formula & space group & system & theory & volume [Å³/atom] & measured \\
\hline
Ga4SiO8 & C2/m & - & r²SCAN & 10 & - \\
TaFeSi & Pnma & - & r²SCAN & 14 & - \\
Hf2ZnN & P63/mmc & - & GGA-PBEsol & 15 & - \\
CaMoN3 & C2/m & - & r²SCAN & 14 & - \\
ScTa$_2$C$_3$ & P$\bar{3}$m1 & - & r²SCAN & 11 & - \\
ordered CdTe$_{0.5}$Se$_{0.5}$ & P$\bar{4}$m2 & - & r2SCAN+rVV10 & 31 & - \\
Zr$_4$BN$_3$ & Pm$\bar{3}$m & - & r²SCAN & 13 & - \\
monoclinic gallia & - & spin-paired calculation & r²SCAN & 10 & Ga2O3 (C2/m): volume = 10.44 Å³/atom (273 K, diffraction) \\